First-principles data

Crystal & Space group & System & Method & Remark & Result & lab value \\
\hline
iridium germanide IrGe$_2$ & I4/mcm, tetragonal & - & HSE06 & - & volume per atom 15.7 Å³/atom & - \\
Co4Al3Ge & P4/mmm & - & BEEF-vdW & without LO-TO splitting & top zone-centre optical mode 353 cm⁻¹ & - \\
GaZn$_2$SbSO$_5$ & P1, triclinic & - & PBEsol & - & polycrystalline transverse sound velocity 2.939 km/s; θ$_D$^el 425.3 K & - \\
BaPd$_2$Al intermetallic & Pmmn, orthorhombic & - & N12 & - & computed band gap 0.00 eV & - \\
NiAuIn intermetallic & Imma, orthorhombic & - & OFR2 & - & volume per atom 18.0 Å³/atom & - \\
PbAt$_2$ & P6$_3$mc, hexagonal & +2.4% strain along [11$\bar{2}$0], no Poisson relaxation & HSE06 & - & computed band gap 2.17 eV & - \\
titanium molybdenum silicide Ti$_2$MoSi & P4$_2$/mmc, tetragonal & - & HSE06 & doubtful: it includes the strain energy of another functional's geometry & formation energy from the elements -0.42 eV per atom & - \\
SnGeSi8 & R3m & - & PBEsol & - & frequency of the lowest Γ-point optical mode (negative values denote imaginary frequencies) 50.12 cm⁻¹; mean phonon thermal conductivity κ$_{ph}$ at a temperature of 300 K 34.77 W/(m·K); lattice thermal conductivity perpendicular to the c axis at 300 K 44.47 W/(m·K); c-axis lattice thermal conductivity at 300 K 15.36 W/(m·K); average lattice thermal conductivity of the isotopically pure crystal at 300 K 38.27 W/(m·K) & - \\
Mg$_6$SO$_3$Se$_2$ & P1, triclinic & P = 6 GPa & r²SCAN & - & computed min. direct gap 3.640 eV & - \\
Hf$_2$TiSe$_3$Te$_3$ & P3m1, trigonal & - & HSE06+D3(BJ) & - & elastic tensor component C$_{33}$ 63.19 GPa; elastic tensor component C$_{44}$ 23.04 GPa; polycrystalline Poisson's ratio ν (Hill average) 0.185 & - \\
BeZnTeS & Pm, monoclinic & - & PBEsol & doubtful & hole effective mass m$_h$* harmonically averaged over directions 0.474 m_0 & - \\
C$_2$HgN$_2$S$_2$ & C2/m, monoclinic & P = 1 GPa & rVV10 & without LO-TO splitting & top zone-centre optical mode 2063 cm⁻¹ & C2HgN2S2 (C2/m) at ambient pressure: highest zone-centre phonon 2112 cm⁻¹ (Raman spectroscopy) \\
ScGa3 & Fm-3m & - & HISS & - & density of states N(E) averaged over approximately E$_F$ ± 0.2 eV 0.504 states/eV per atom; Fermi-surface average of v$_F$ 9.244 10⁵ m/s & - \\
lutetium aluminum indium oxide Lu$_2$AlInO$_6$ & P2$_1$/c, monoclinic & - & MGGAC & - & computed min. direct gap 5.031 eV & - \\
Au3Ag3Sn2 & P-6m2 & on the lattice of Ni3Ag3Sn2 & r²SCAN & - & average nearest-neighbour interatomic distance 2.760 Å; mean Au-site bond distance (CN = 12) 2.809 Å & - \\
MgYCo4 & F-43m & - & HSE06 & - & frequency of the lowest Γ-point optical mode (negative values denote imaginary frequencies) 131.0 cm⁻¹ & - \\